compound  space group  system  functional  calculated direct band gap [eV]  experimental value
Ca3NCl3  Pm-3m  at 0.5 GPa  PBE+D3(BJ)  1.426  -
cubic perovskite PbSnO3  Pm-3m  -  PBEsol  2.473  PbSnO3 (Fd-3m): band gap 2.8 eV (powder, UV-vis diffuse reflectance)
AgInAsCl  P3m1  +2% biaxial strain in (0001), no Poisson relaxation  HSE06@PBE  0.888  -
Cd2ZnTe3  Cm  -  BLYP+D3  0.593  -
Li<sub>2</sub>NbBiO<sub>6</sub>  R-3  ε<sub>biax</sub> = -2% in the (11-20) plane  HSE06@PBE  3.437  -
In3B5N8  Pmm2  -  vdW-DF-cx  0.406  -
Y2TaPO8  Cm  on the lattice of Ce2TaPO8  PBE  3.352  -
ordered SnZr<sub>0.5</sub>Ti<sub>0.5</sub>O<sub>3</sub>  P4mm  -  revTPSS  1.665  -
BiSbSeTe2  -  sheet, +4.5% uniaxial strain in its plane, at right angles to a shortest lattice vector, other dimensions held  PBEsol  0.714  -
alumotantite (AlTaO<sub>4</sub>)  -  ε<sub>biax</sub> = +1% in the (001) plane  PBEsol  3.345  -
cubic Sc<sub>2</sub>O<sub>3</sub>  Ia-3  -  r2SCAN  4.437  band gap 6.0 eV (cubic)
Bi<sub>2</sub>O<sub>2</sub>Se  I4/mmm  -  HSE06@PBE  2.236  -
PbZnTe<sub>2</sub>  -  sheet, +0.5% in-plane biaxial strain  revPBE+D3(BJ)  1.530  -
Al<sub>2</sub>SbPO<sub>8</sub>  P222  -  r²SCAN+rVV10  3.418  -
hexagonal CdS  -  applied [11-20]–[0001] shear of +4.5%  HSE06@PBE  1.909  unstrained CdS (wurtzite, P63mc): band gap 2.42 eV (at Γ)
ordered Ge<sub>0.5</sub>Si<sub>0.5</sub>O<sub>2</sub>  I-4  uniaxial strain ε = +1% along [001]  HSE06@PBE  6.753  -